Within PBEsol, the (100) surface of NbWGe2Si2 in C2/m (12.2 Å film) is found to have a density of states N(E) averaged over approximately E_F ± 0.2 eV of 0.572 states/eV per atom.

Within PBE, As at the Se position (site 2 of 3) in Mo2SSe3 in P3m1, trigonal (site fraction 1/12) is found to have a computed maximum bandgap in the neighbourhood of the Fermi energy of 0.613 eV and a computed energy of the lowest unoccupied state relative to the highest occupied state of 0.000 eV.

The (11-20) surface of MgZn2Te3 in P3m1 (4.4 Å film) was studied in HSE06@PBE, where its E_vac − E_CBM equals 2.7 eV.

Within PBEsol, Al substituting for Cr in a sheet of GeCrTe3 (1 in 6) (remark: doubtful) is found to have a computed energy of the lowest unoccupied state relative to the highest occupied state of 0.392 eV.

vacancy-ordered double perovskite rubidium hexabromoplatinate was studied in PBE0, where its computed maximum bandgap in the neighbourhood of the Fermi energy equals 3.082 eV and its computed energy of the lowest unoccupied state relative to the highest occupied state equals 3.082 eV.

Within PET-MAD-S 1.6 (machine-learned potential), ScInN2 in P4/mmm, tetragonal is found to have an E_form of -1.0 eV/atom.

Neutral antisite Li on the Ta sublattice in LiNbO3-type lithium tantalate (simulation box of 40 atoms) was studied in PBEsol, where its computed maximum bandgap in the neighbourhood of the Fermi energy equals 3.518 eV and its computed energy of the lowest unoccupied state relative to the highest occupied state equals 0.000 eV. Measurements on undoped LiTaO3 (R3c) find an optical gap of 4.64 eV (single crystal, optical absorption).

Within HSE06, the (11-20) surface of Hg2SeTe in P3m1 (8.9 Å film) is found to have an ionization potential of 5.6 eV.

GaAl4Sb5 in R3m was studied in PBE+D3(BJ) (remark: doubtful: it includes the strain energy of another functional's geometry), where its E_form equals -0.1 eV/atom.

Si at the In position in Sc2InN3 in P-3m1, trigonal (biaxially strained by +3% in the (0001) plane ({111} in cubic notation), substituted fraction 1/4) was studied in r2SCAN, where its substitution energy E_sub equals 0.8 eV.

Within PBEsol, the (001) AuGa surface in Pnma, orthorhombic (9.4 Å slab) (remark: doubtful) is found to have a density of states N(E) averaged over approximately E_F ± 0.2 eV of 0.382 states/eV per atom.

Ni2SiGe in Pmc21, orthorhombic was studied in MACE-MPA-0 (machine-learned potential) (remark: without LO-TO splitting), where its top zone-centre optical mode equals 342 cm^-1.

the (100) CuSnO2 surface in P4/nmm, tetragonal (3.8 Å slab) was studied in PBEsol, where its work function φ equals 4.5 eV.

An ultrathin sheet of Al5GaSe3S3 was studied in PBE+D3 (remark: doubtful), where its ionization potential equals 5.4 eV.

An ultrathin sheet of hexagonal gallium(II) telluride (3-layer-thick film) was studied in rSCAN, where its ionization potential equals 5.0 eV. In experiments on GaTe (C2/m), the ionisation energy is 4.95 eV.

Cu3Al in Pmmn, orthorhombic was studied in EAM (force field), where its volume equals 12 A^3/atom.